Computed values

DFT-r2SCAN predicts that the zinc-blende TaC(110) surface (thickness t = 5.1 Å) has a density of states within about 0.2 eV of the Fermi energy of 0.250 states/eV per atom.
DFT-r2SCAN gives Ge substituting for Bi (site 2 of 2) in Ga4Bi3Sb in I4mm (1 in 12) (remark: doubtful: it includes the strain energy of another functional's geometry) a substitution energy of 0.53 eV.
revPBE+D3(BJ) predicts that Zn substituting for Ga (site 2 of 4) in Ca3Ga8 in Immm (12.5% Zn) has a density of states within about 0.4 eV of the Fermi energy of 0.351 states/eV per atom.
PET-OMat-S (machine-learned potential) predicts that a neutral N vacancy (site 2 of 2) in Sc2AlN3 in Immm (30-atom cell, from the pure elements) has a ΔEf of 3.73 eV.
DFT (LDA) gives the Cu(110) surface in Fm-3m, no. 225 (thickness t = 8.7 Å) a density of states within about 0.2 eV of the Fermi energy of 0.278 states/eV per atom.
MACE-MPA-0 (machine-learned potential) predicts that Al3GaAs4 in Cm, no. 8 has a ΔH_mix relative to GaAs (P63mc) and AlAs (P63mc) of -1.014 meV per atom.
DFT-PBE gives the Ga5As4Sb(11-20) surface in R3m, no. 160 (thickness t = 4.1 Å) a specific surface energy of 0.39 J/m2.
DFT-HSE06 gives a neutral hafnium-on-titanium antisite (Hf_{Ti}) (site 2 of 2) in HfTi2VO8 in Pm, no. 6 (24 atoms per supercell) a calculated highest occupied to lowest unoccupied eigenvalue gap of 2.729 eV, a net spin magnetization integrated over the cell of 2 μ_B and a largest local magnetic moment (spin contribution) of 0.795 μ_B.
DFT-PBEsol predicts that a neutral oxygen vacancy defect (Vac_{O}) (next to 1 Hf and 1 Nb) in Ba2HfNbO6 in P4/mmm, no. 123 (30 atoms per supercell) has a density of states within about 0.4 eV of the Fermi energy of 0.263 states/eV per atom.
DFT-PBE predicts that the (110) surface of B2 FeRh in Pm-3m (12.8 Å film) has a mean NN distance of 2.572 Å, a height difference between the highest and lowest nuclei in the film of 10.74 Å and a min. internuclear distance of 2.504 Å.
DFT-PBE predicts that a (110) film of ZnCdO2 (about 9 Å thick ({100} on the underlying cubic axes), with Ca for the outermost Cd) has an ionisation energy of 3.90 eV.
PBE+D3 gives a neutral nitrogen vacancy defect (Vac_{N}) (site 1 of 2) in β-NaFeO2-type MgSiN2 (32-atom simulation cell, with respect to the elemental phases) (remark: doubtful: it includes the strain energy of another functional's geometry) a ΔEf of 5.76 eV.
DFT-PBE predicts that a neutral Al-on-Zr antisite (8-fold site) in Zr4Al3 in Cmmm (28-atom cell, Al-rich) has a ΔEf of -0.08 eV.
AM05 gives the (001) face of VO2(R) (thickness t = 5.6 Å) (remark: doubtful: it includes the strain energy of another functional's geometry) a specific surface energy of 1.09 J/m2.
HSE06@PBE predicts that the (10-10) surface of Ga3AlIn2N6 in P31m (14.8 Å film) has an ionisation energy of 6.27 eV.
DFT-PBE predicts that a selenium dopant on a tellurium site (Se_{Te}) (site 5 of 5) in Mg2Cd3Te5 in P1, no. 1 (1 in every 15 substituted) has an a of 4.632 Å, a b lattice parameter of 4.632 Å, a cell length c of 19.06 Å, an average bond length at the dopant site (4 nearest neighbors) of 2.716 Å and a change in cell volume per atom of -1.294 %.
PET-OMat-S (machine-learned potential) predicts that a silicon dopant on an arsenic site (Si_{As}) in InGaPAs in I212121, no. 24 (1 in every 8 substituted) has a substitution energy of 1.23 eV.
DFT-PBE gives a neutral Ge-on-Si antisite in GeSiCSn in P3m1 (36-atom cell) a density of states within about 0.4 eV of the Fermi energy of 0.085 states/eV per atom.
DFT-PBEsol gives InScGa2O6 in R3, no. 146 a bulk modulus K of 195 GPa.
In experiments on Pt2Si (I4/mmm), the formation enthalpy is -190 kJ/mol (298.15 K, calorimetry). MACE-MPA-0 (machine-learned potential) gives tetragonal Pt2Si (remark: doubtful) a ΔEf of -0.73 eV/atom.
r2SCAN+rVV10 predicts that a sheet of TaSTe in R3m, no. 160 (4-layer) has a density of states within about 0.2 eV of the Fermi energy of 0.874 states/eV per atom.
revPBE gives an aluminum dopant on a silicon site (Al_{Si}) in stannite-type Cu2HgSiTe4 (1 in every 4 substituted) (remark: doubtful: it includes the strain energy of another functional's geometry) a substitution energy of -0.98 eV.
PET-OMAD-S+D3(BJ) (machine-learned potential) gives SnGeSb4Se8 in Cm a Voigt–Reuss–Hill shear modulus of 22.94 GPa and an isotropic Young's modulus in the Voigt–Reuss–Hill (VRH) scheme of 57.63 GPa.
DFT-r2SCAN predicts that the Zr3MoN4(11-20) surface in P-6m2, no. 187 (thickness t = 7.8 Å) (remark: doubtful: it includes the strain energy of another functional's geometry) has a specific surface energy of 1.89 J/m2.
DFT-PBEsol gives the Pb2TeS(11-20) surface in R-3m, no. 166 (thickness t = 10.9 Å) an electron affinity χ of 4.33 eV.
DFT-PBE predicts that an oxygen dopant on a nitrogen site (O_{N}) (next to 3 Hf and 3 Nb) in HfTaNb2N4 in P3m1, no. 156 (1 in every 16 substituted) has a density of states within about 0.4 eV of the Fermi energy of 0.249 states/eV per atom.
DFT-PBEsol gives InGaAl2Se6 in Pm, no. 6 an a of 6.135 Å, a b lattice parameter of 3.836 Å, a cell length c of 10.98 Å, a volumetric mass density of 4.579 g/cm^3, a mean NN distance of 2.403 Å and a conventional unit cell angle β of 90.14 deg.
DFT-PBE gives AgSn2 in Fm-3m, no. 225 a volume of 26.1 Å³ per atom.
optB88-vdW gives a sheet of HfZrS4 in C2/m (1 layer) (remark: doubtful) an electron effective mass of 0.48 m_0.
In the lab, bulk Li2GeO3 (Cmc21) shows an optical gap of 6.0 eV. DFT-PBEsol predicts that the Li2GeO3(100) surface in Cmc21, no. 36 (thickness t = 4.8 Å) has a calculated Eg (direct) of 3.797 eV.
PET-OMat-S (machine-learned potential) gives a chlorine dopant on a carbon site (Cl_{C}) (site 2 of 2) in Hf4C3N in R-3m, no. 166 (1 in every 12 substituted) a substitution energy of 1.66 eV.
DFT-PBE predicts that the (100) surface of SrHfRu2Ge2 in Pmn21 (4.4 Å film) has a density of states within about 0.2 eV of the Fermi energy of 0.527 states/eV per atom.